DFT results

the Hubbard-I limit (on PBEsol, with multiplets scaled to measurement) gives EuHfSbO6 (space group P312) a CT energy (filled bands → 4f) of 3.2 eV and a valency of the lanthanide ion within Hubbard-I of 3.
HSE predicts that Cs4BeP2 (space group R-3m) has a calculated min. direct gap of 2.15 eV.
r2SCAN+rVV10 gives Cs2AuSbCl6 (space group No. 225) an enthalpy of formation of -1.4 eV/atom.
GGA-PBE predicts that Lu2Ge3O6N2 (space group No. 12) has an enthalpy of formation of -1.8 eV/atom.
r2SCAN+rVV10 predicts that KScSe2 (space group R-3m) has an energy cost of selenium loss to the elemental solid of 3.75 eV per Se atom and a first-step mass loss due to Se release of 43.5 %.
r²SCAN predicts that CsAcSiS4 (space group P212121) has an electronic contribution to the dielectric constant from r2SCAN of 4.08.
r²SCAN predicts that BePO3F (space group No. 1) has an average volume per atom of 17 Å³/atom.
r2SCAN+U+rVV10 predicts that CoTe2I4 (space group No. 13) has a largest site-resolved magnetic moment of 2.56 μ_B, a μ_0M_s of 0.00 T and an E(lowest non-FM order) − E(FM) of -4 meV per magnetic atom.
In experiments on Ba4Cu3Ge20 (Pm-3n), the volume is 22.53 Å³/atom (diffraction). r²SCAN gives type-I clathrate Ba4Cu3Ge20 an average volume per atom of 23 Å³/atom.
r2SCAN+U gives LiNbO3-type manganese metastannate a D_calc of 6.23 g/cc and a formation energy ΔEcp relative to the most competing phases of 14 meV per atom.
r2SCAN+rVV10 gives BaGd2Te4 (space group No. 62) a calculated min. direct gap of 1.15 eV.
PBEsol+DMFT at 600 K, paramagnetic gives Mg2CrO4 (space group No. 227) (double counting: following, kelvin: 600) an Eg (DMFT, paramagnetic) of 1.6 eV, a maximum persistent local moment μ_loc (one Cartesian component, paramagnetic DMFT) of 1.9 μ_B and a max. local √⟨m_z²⟩ (DMFT) of 2.24 μ_B.
GGA-PBE gives γ-silver tungstate a magnetization M of 0.0 μ_B/atom.
r2SCAN+rVV10 gives Na2HgGeSe4 (space group No. 82) an enthalpy of formation of -0.7 eV/atom.
r2SCAN+rVV10 gives Y3BiO4Br4 (space group P4mm) a calculated band-gap energy of 3.2 eV.
an independent-particle absorption spectrum (r2SCAN+rVV10, shifted to G0W0's gap) predicts that Rb5NaSe3 (space group Amm2) (gap: G0W0, wavelength: 589, thickness: 500) has a calculated blueshift of the optical absorption onset from the electronic band gap of 0.10 eV, a variation of the optical absorption onset with polarisation of 0.18 eV, an α at λ = 589 nm of 0.00 per μm, a theoretical maximum solar cell efficiency for a film 500 nm thick of 0.6 %, a RI at 589 nm of 1.90 and a birefringence Δn at 589 nm of 0.019.